Crystal & Symmetry & Functional & Result & measured \\
\hline
LuFeO3 & #70 & r2SCAN+U & volume 12.8 Å³ per atom & LuFeO3 (Pnma): volume 10.94 Å³/atom (diffraction) \\
Ni2O3 & #167 & r2SCAN+U & largest atomic moment 1.17 μB; magnetisation 0.51 T; size of the spin polarisation at Fermi level 100 %; lead of parallel spins over the best other order 47.4 meV per magnetic atom & - \\
NaBe4As3 & R-3m & DFT (PBE) & formation energy -0.20 eV per atom & - \\
Li7N2F & #166 & DFT (PBE) & formation energy -0.83 eV per atom & - \\
CsCuF4 & #123 & DFT (r2SCAN) & largest atomic moment 1.06 μB; magnetisation 0.00 T; lead of parallel spins over the best other order -270.2 meV per magnetic atom & - \\
CoRu4Al5 & #123 & DFT (r2SCAN) & formation energy -0.67 eV per atom & - \\
RbTl4Br5 & #123 & rev-vdW-DF2 & energy to give off solid Br 1.70 eV per Br atom & - \\
spinel CdIn2Se4 & #227 & DFT (r2SCAN) & volume 26.7 Å³ per atom & - \\